First-principles data

Within PBEsol, tetragonal SrTiO$_3$ is found to have a m$_e$* of 0.58 m_0. Experimentally, SrTiO3 (I4/mcm) has an electron mass of 1.5 m_e (single crystal, quantum oscillations). Sn4Se5S3 in P1 was studied in r2SCAN, where its m$_e$* equals 0.30 m_0. Sc$_2$YGaN$_4$ in Pmmm was studied in SCAN (remark: doubtful), where its m$_e$* equals 0.28 m_0. LaYAg$_2$W$_4$O$_{16}$ in C2 was studied in PBEsol, where its m$_e$* equals 1.29 m_0. Within PBEsol, Sr$_2$HfZrO$_6$ in I4/m is found to have a m$_e$* of 0.66 m_0. Li$_4$AlTaO$_6$ in Amm2 was studied in PBEsol, where its m$_e$* equals 1.38 m_0. SnGe$_3$O$_8$ in C2/m was studied in PBE, where its m$_e$* equals 0.19 m_0. Within r2SCAN, a nanosheet of InTe in R3m (2 layers) is found to have a m$_e$* of 0.33 m_0. Within PBE+D3(BJ), a sheet of Hf3ZrS4Se4 in Pm (1 layer) is found to have a m$_e$* of 0.35 m_0. GaAl4AsP4 in I-4 was studied in PBEsol (remark: doubtful), where its m$_e$* equals 0.32 m_0. A nanosheet of ZnPbCl$_6$ was studied in r2SCAN, where its m$_e$* equals 1.79 m_0. Within r2SCAN+rVV10, a sheet of In3GaTe4 in Pm (3 layers) is found to have a m$_e$* of 0.17 m_0. Zr$_3$Sn$_3$N$_8$ in R-3m was studied in SCAN, where its m$_e$* equals 0.17 m_0. ZnCdAl$_4$Se$_8$ in C2 was studied in r2SCAN, where its m$_e$* equals 0.21 m_0. YScInN3 in I4mm was studied in PBE (remark: doubtful), where its m$_e$* equals 0.30 m_0. A sheet of CdI2-type MgI2 in P-3m1 (1 layer) was studied in PBE+D3(BJ), where its m$_e$* equals 0.40 m_0. Cd10SeSTe8 in Cm was studied in PBE, where its m$_e$* equals 0.05 m_0. Al3P2As in Imm2 was studied in r2SCAN (remark: doubtful), where its m$_e$* equals 0.32 m_0. Within LDA, TiGe$_2$SiO$_8$ in Pmmn is found to have a m$_e$* of 1.04 m_0. Within r2SCAN+rVV10, a nanosheet of HfSSe in C2/m (3 layers) is found to have a m$_e$* of 0.49 m_0. ScInN2 in Cm was studied in optB86b-vdW, where its m$_e$* equals 0.50 m_0. Within PBE, GeSiS$_4$ in I-4 is found to have a m$_e$* of 0.96 m_0. BiTeI in P6$_3$mc was studied in PBEsol+D3, where its m$_e$* equals 0.32 m_0. Within PBE, InGaAl3As5 in Cm is found to have a m$_e$* of 0.08 m_0.